DFT results

formula & space group & theory & ΔH$_f$ [eV per atom] & experiment \\
\hline
anatase TiO$_2$ & - & r2SCAN & -3.33 & formation enthalpy = -935 kJ/mol, or -3.23 eV/atom (anatase, 298 K) \\
CrB-type NiB & - & r2SCAN & -0.24 & formation enthalpy = -46 kJ/mol (quoted from thermochemical reference data) \\
V$_4$Mg$_2$O$_9$ & C2/c, monoclinic & r2SCAN+U & -2.63 & - \\
FeVP & Pnma, orthorhombic & r2SCAN & -0.71 & - \\
AuZrHf & I4mm, tetragonal & r2SCAN & -0.46 & - \\
Y$_7$GdO$_{12}$ & I2$_1$2$_1$2$_1$, orthorhombic & r2SCAN & -3.85 & - \\
zinc-blende BeSe & F$\bar{4}$3m, cubic & r2SCAN & -0.94 & - \\
Sr2MgI6 & C2/m & r2SCAN+rVV10 & -1.67 & - \\
MnH10C8O12 & P-1, No. 2 & r2SCAN+U+rVV10 & -0.90 & - \\
Sn$_2$PoSe$_6$ & C2/m, monoclinic & r2SCAN+rVV10 & -0.33 & - \\
Bi$_4$Au$_2$Ba & Cmmm, orthorhombic & r2SCAN+rVV10 & -0.33 & - \\
Tl4BiBr7 & C2/m & r2SCAN+rVV10 & -0.87 & - \\